HISS run on orthorhombic AgCuRh4 [Amm2], on the lattice of Co4AgCu finished: calculated band-gap energy = 0.00 eV
r2SCAN+rVV10 run on Ti2Se3 [R-3m], +2% uniaxial strain along [11-20] finished: average DOS within approximately ±0.2 eV of the Fermi level = 0.735 states/eV per atom, strain energy = 2.574 meV/atom, σ (uniaxial, tension positive) = 2.143 GPa
rMS-RPBEl run on tetragonal Ag2MgSe4Zr [I-4] finished: directionally averaged hole effective mass (harmonic mean) = 1.158 m_0
DFT-LDA run on tetragonal BiCuFe [P4/nmm], -0.8% uniaxial strain along [001] finished: net magnetization = 0.75 Bohr magnetons per atom
HSE run on tetragonal CaLaSe2 [P4/mmm] (remark: without LO-TO splitting) finished: highest-frequency Γ mode without LO–TO splitting = 190 1/cm
PET-OMat-S (machine-learned potential) run on rhombohedral Mo2Nb3W2 [R-3m] finished: lowest zone-centre optic mode frequency (negative when imaginary) = 130.4 1/cm
DFT-LDA run on tetragonal In6ScY [P4/mmm] finished: average DOS within approximately ±0.2 eV of the Fermi level = 0.449 states/eV per atom
HSE run on Ca3PBrCl2 [P4/mmm] finished: calculated band-gap energy = 2.66 eV
HSE run on trigonal F6GaKNi [P312], spins parallel finished: calculated band-gap energy = 6.60 eV
PBEsol+D3(BJ)-ATM run on monoclinic Al4Au2Sc3 [C2/m] finished: calculated band-gap energy = 0.00 eV
DFT-LDA run on orthorhombic CoIn4La [Cmcm] (remark: doubtful: it includes the strain energy of another functional's geometry) finished: formation energy from the elements = -0.37 eV atom⁻¹
BLYP run on Hf2Ir2Co2InPb [P-4m2] finished: average DOS within approximately ±0.2 eV of the Fermi level = 1.145 states/eV per atom, largest local magnetic moment (spin contribution) = 0.000 μ_B
SCAN run on tetragonal CrNi [P4/mmm] finished: net magnetization = 0.08 Bohr magnetons per atom
r²SCAN run on monoclinic MnO3Sr2 [C2/c], -2% biaxial strain in the (001) plane (remark: not the ground state) finished: net magnetization = 0.83 Bohr magnetons per atom
HSE run on tetragonal AsB [P4_2/mnm] finished: calculated minimum direct energy gap = 1.860 eV, directionally averaged hole effective mass (harmonic mean) = 0.298 m_0 [experimental value: AsB (zinc blende, F-43m): smallest direct gap 4.12 eV (300 K, spectroscopic ellipsometry)]
GGA-PBEsol run on orthorhombic CoMnY [Pmma] finished: volume per atom = 16.8 Å^3/atom